First-principles data

ScInO₃ (#194), under biaxial strain of +3% in the (101̄0) plane by TPSS => calculated band-gap energy 2.39 eV
ordered Ge₀.₅Si₀.₅O₂ (#65), at 8 GPa by GLLB-SC => calculated band-gap energy 5.39 eV
NaLaZr₂O₆ (#123) by DFT (PBEsol) => elastic constant C33 340.1 GPa, elastic constant C44 55.82 GPa, ν_H 0.300, longitudinal sound speed in the polycrystalline material 7.139 km/s, transverse acoustic velocity v_T in polycrystalline form 3.818 km/s, Debye temperature (elastic) 530.0 K
CdZnSSe (#156), under biaxial strain of +2% in the (0001) plane by mBJ => calculated E_g^dir 2.123 eV; vs experimental value: Cd0.5Zn0.5S0.5Se0.5 (wurtzite, P63mc): band gap = 2.45 eV (film, 300 K, optical transmission)
trigonal tellurium by r2SCAN+D4 => cell volume per atom 34.6 Å^3/atom; vs experimental value: volume = 33.99 Å³/atom (diffraction)
SnHfO₄ (#65) by DFT (PBEsol) => cell volume per atom 12.3 Å^3/atom
HfZrSnO6 (P3m1) by PW91 => E_form -2.86 eV atom⁻¹
platinum disulphide, two-dimensional (2D) nanosheet by PW91 => electron affinity χ 4.59 eV
titanium(IV) oxide-II (#60), under uniaxial strain of +1.6% in the [001] direction by MACE-MPA-0 (machine-learned potential) => E_strain 2.033 meV atom⁻¹, applied uniaxial stress (σ > 0 for tension) 3.862 GPa
LaYNb₂O₈ (#5), under uniaxial strain of -1% in the [010] direction by r2SCAN+rVV10 => E_strain 0.699 meV atom⁻¹, applied uniaxial stress (σ > 0 for tension) -1.726 GPa
ordered Hf₀.₃₇₅Ti₀.₆₂₅N (#10), under biaxial strain of +2% in the (001) plane by PET-OMat-S (machine-learned potential) => E_strain 11.81 meV atom⁻¹, mean in-plane stress σ_∥ (positive = tensile) 8.986 GPa
W2Mo2S7Se (P3m1) by HSE06@PBE => calculated band-gap energy 1.15 eV
AgBS₂ (#122) by DFT (PBE) => cell volume per atom 16.4 Å^3/atom
Re3B (Cmcm), -2.4% uniaxial strain along [100] by DFT (r2SCAN) => electronic DOS in a window of about ±0.2 eV centered on the Fermi energy 0.518 states/eV per atom
columbium by DFT (PBE) => lattice parameter along the a axis 3.313 Å, ρ_calc 8.488 g/cm³, average nearest-neighbor distance ⟨d_NN⟩ 2.869 Å, d_min(Nb–any atom) 2.869 Å; vs experimental value: a = 3.3 Å (293 K, X-ray diffraction), density = 8.57 g/cm³ (cubic, 298 K)
Ga2AlSb3 (I-4m2) by HSE06@PBE => calculated band-gap energy 1.02 eV